BiKO<sub>2</sub> (C2/c) (+2% biaxial strain in the (010) plane) was studied in DFT-PBEsol, where its V/N equals 19.2 Å³ per atom. Measurements on unstrained BiKO2 (C2/c) find a volume of 18.92 Å³/atom (diffraction).
Sc2In2YN5 (R-3m) was studied in PET-OMAD-S (machine-learned potential), where its arithmetic mean of the Voigt and Reuss shear moduli equals 110.6 GPa, its VRH Young's modulus equals 274.9 GPa, its stiffness matrix element C11 equals 339.9 GPa, its stiffness matrix element C12 equals 106.6 GPa, its stiffness matrix element C13 equals 92.90 GPa and its stiffness matrix element C33 equals 339.3 GPa.
O<sub>4</sub>PtSe (I-4) (on the lattice of PtSO4) was studied in DFT-r2SCAN, where its theoretical minimum direct energy gap equals 1.970 eV.
Ag<sub>2</sub>Sc<sub>3</sub>Zn (P4/mmm) (on the lattice of Sc3Ni2Zn) was studied in MACE-MPA-0 (machine-learned potential) (remark: without LO-TO splitting), where its highest-frequency Γ mode without LO–TO splitting equals 242 cm-1.
TiCoSi (P4/nmm) (at 15 GPa) was studied in DFT-r2SCAN, where its volume change equals -6.803 %.
AgF<sub>6</sub>GaSn (P3) was studied in DFT-r2SCAN, where its theoretical bandgap equals 4.04 eV.
Within PET-MAD-S 1.6 (machine-learned potential), As<sub>2</sub>CuGa<sub>3</sub>Se<sub>2</sub> (P-4m2) is found to have a heat of formation of -0.50 eV per atom.
Within PET-OMat-S (machine-learned potential), AlAs<sub>2</sub>BiIn<sub>2</sub> (Cm) is found to have a V/N of 30.5 Å³ per atom.
Within N12, ZrAu4Zn3 (P4/mmm) is found to have a density of states within about 0.2 eV of the Fermi energy of 0.495 states/eV per atom.
SrPt2Au3 (P6/mmm) was studied in DFT (LDA) (remark: doubtful: it includes the strain energy of another functional's geometry), where its heat of formation equals -0.41 eV per atom.
CaO<sub>4</sub>W (P2/c) (+0.8% biaxial strain in the (100) plane) was studied in DFT-r2SCAN, where its V/N equals 12.8 Å³ per atom. Experimentally, unstrained CaO4W (I41/a) has a volume of 13.03 Å³/atom (diffraction).
Within EAM (force field), Ag<sub>2</sub>Au<sub>3</sub>Ni<sub>3</sub> (Fmm2) is found to have an aggregate shear-wave velocity V<sub>S</sub> of 1.578 km s⁻¹ and a Debye temperature from elastic constants of 215.5 K.